Calculated properties

| Compound | Space group | Functional | Formation energy per atom [eV atom⁻¹] | measured |
|---|---|---|---|---|
| ZrSiO4 | No. 141 | r2SCAN+D3 | -3.5 | formation enthalpy = -2024 kJ/mol (298 K, NIST-JANAF thermochemical tables) |
| Ni2ZrSn | No. 225 | DFT (LDA) | -0.6 | - |